Simulation summary

spinel Na₂O₄W / r²SCAN / theoretical band gap 5.71 eV
Ba2BiInS5 [Cmc21] / r²SCAN+rVV10 / cohesive energy 4.30 eV per atom
cubic Rh₃Th [Pm3̄m] / rev-vdW-DF2 / volume 17.3 Å³ per atom; vs lab value: volume = 17.73 Å³/atom (diffraction)
rock-salt CaS [Fm-3m] / HSE06 (remark: of the electrons alone, at long wavelengths) / refractive index 2.11 / birefringence 0.000
aragonite (CCaO₃), with r2SCAN cell and atomic positions / G₀W₀@r²SCAN / theoretical band gap 8.01 eV
orthorhombic BrSSb [Pnma] / r²SCAN+rVV10 / volume 26.8 Å³ per atom; vs lab value: volume = 26.18 Å³/atom (diffraction)
sanmartinite (O₄WZn) / PBE / lattice constant a 4.735 Å / lattice constant b 5.815 Å / lattice constant c 4.965 Å / cell angle β 90.83 degrees; vs lab value: a = 4.68, b = 5.712, c = 4.933 Å (wolframite, powder x-ray diffraction, on the paper's own axes)
rocksalt ClRb / LAK / theoretical least direct gap 5.45 eV; vs lab value: band gap = 8.3 eV
olivine-type GeMg₂Se₄ / r²SCAN+rVV10 / lattice constant a 13.425 Å / lattice constant b 7.810 Å / lattice constant c 6.319 Å
n = 2 Ruddlesden–Popper O₇Sr₃Ti₂ / revTPSS / formation energy -3.17 eV per atom
HgCdSBr [Cmmm] / r²SCAN / formation energy -0.35 eV per atom
alpha-KLuO₈W₂ / PBE+D3 (remark: the highest polar mode's) / TO phonon at Γ 899 cm⁻¹
rocksalt EuS [Fm3̄m] / vdW-DF-cx / isotropic shear modulus 43.5 GPa / isotropic Young's modulus 105 GPa / isotropic Poisson's ratio 0.209 / elastic constant C11 165 GPa / elastic constant C12 8.0 GPa / elastic constant C13 8.0 GPa; vs lab value: C11 = 130 GPa (ultrasonic velocity), C12 = 11 GPa (ultrasonic velocity)
γ-Ag₂O₄W / r²SCAN, corrected for spin-orbit coupling / theoretical band gap 2.03 eV; vs lab value: band gap = 3.21 eV (powder, diffuse reflectance)
orthorhombic Cl₄CuRb₂ [Cmce] / vdW-DF2 / formation energy -1.64 eV per atom
LiYbW2O8 [P2/c] / PBE0 / theoretical band gap 5.35 eV